Computed values

* LuSeF (Cmcm): PET-MAD-S 1.6 (machine-learned potential) volume 20.4 Å³/atom
* Te$_2$As$_2$Se (#166): rev-vdW-DF2 volume 26.6 Å³/atom
* HfTi$_3$N$_4$ (hafnium titanium nitride) (#139): r2SCAN volume 10.1 Å³/atom
* Pt7Au (Fm-3m): PET-OMat-S (machine-learned potential) volume 15.8 Å³/atom
* Y-Hf-Al compound YHfAl (#129): r2SCAN volume 24.6 Å³/atom
* ScSbS$_2$F$_2$ (#31): SevenNet-l3i5+D3(BJ) (machine-learned potential) volume 20.0 Å³/atom
* MnCo5 (P-62m): MEAM (force field) volume 11.1 Å³/atom
* Zr$_3$Sb$_2$ (zirconium antimonide) (#166): HSE06 volume 24.9 Å³/atom
* Mo-Rh-Ag compound Mo$_2$Rh$_3$Ag$_3$ (#38): MACE-MPA-0 (machine-learned potential) volume 15.9 Å³/atom
* AuAl$_3$P$_4$ (gold aluminum phosphide) (#156): SG4 volume 20.3 Å³/atom
* 3R-tantalum(IV) sulfide: optB88-vdW volume 19.5 Å³/atom; vs experimental value: TaS2 (Fmm2): volume 35.06 Å³/atom (diffraction)
* Mg$_2$SnGeP$_4$ (#82): r2SCAN volume 23.4 Å³/atom
* Mg-Y-Pd compound Mg$_3$YPd$_4$ (#123): OFR2 volume 17.0 Å³/atom
* RhNiP (rhodium nickel phosphide) (#129): vdW-DF3-opt1 volume 11.9 Å³/atom
* Ca$_4$TeSeF$_4$ (#65), +1% biaxial strain in the (001) plane: PET-OMAD-S (machine-learned potential) volume 18.2 Å³/atom
* Ga$_2$Al$_2$As$_3$Sb (#5), -2% biaxial strain in the (001) plane: HSE06 volume 23.8 Å³/atom